Simulation summary

trigonal cesium manganese bismuth chloride CsMnBiCl6 (P312) / PBEsol+SOC / total magnetic moment per atom 0.6 μB per atom
rhombohedral calcium scandium iron oxide CaSc2FeO6 (R-3) / LDA / total magnetic moment per atom 0.2 μB per atom
cubic ZrRuFeAl intermetallic (F-43m) / LDA / total magnetic moment per atom 0.1 μB per atom
tetragonal iron nickel zinc nitride Fe2NiZnN (P4/mmm) / LDA / total magnetic moment per atom 0.6 μB per atom
inverse Heusler Mn2CoGe, -0.75% biaxial strain in the (001) plane / LDA / total magnetic moment per atom 0.7 μB per atom [experiment: unstrained Mn2CoGe (F-43m): saturation moment per atom = 0.7475 μB (polycrystal, 5 K, SQUID)]
tetragonal manganese zinc indium nitride MnZn2InN (P4/mmm) / r2SCAN / total magnetic moment per atom 0.7 μB per atom
Ti2MnIr2CoAl2 (P-4m2) / PBEsol / total magnetic moment per atom 0.0 μB per atom
tetragonal CoAuAgIn intermetallic (I-4m2), at 3 GPa / r2SCAN+rVV10 (remark: doubtful) / total magnetic moment per atom 0.0 μB per atom
cubic WRhCoCu intermetallic (F-43m) / MGGAC (remark: doubtful) / total magnetic moment per atom 0.3 μB per atom
cubic FeZn6 intermetallic (Fm-3m), spins alternating (111) planes / MS-B86bl / total magnetic moment per atom 0.0 μB per atom
Pt3Ni3Cd2 (Pmmm) / HSE06 / total magnetic moment per atom 0.4 μB per atom
tetragonal Rb2CrCl2Br2 (I4/mmm), spins ferromagnetic / HSEsol / total magnetic moment per atom 0.6 μB per atom
FeIr3Ni2 (Cmmm), on the lattice of FeCo3Ni2 / PBEsol / total magnetic moment per atom 0.3 μB per atom
MnFe5Pt2 (I4/mmm), on the lattice of MnFe5Co2 / PBEsol / total magnetic moment per atom 1.8 μB per atom
cubic KMnCl3 / r2SCAN / total magnetic moment per atom 0.0 μB per atom
monoclinic chromium platinum sulfide CrPt3S8 (C2/m) / HSE12s / total magnetic moment per atom 0.2 μB per atom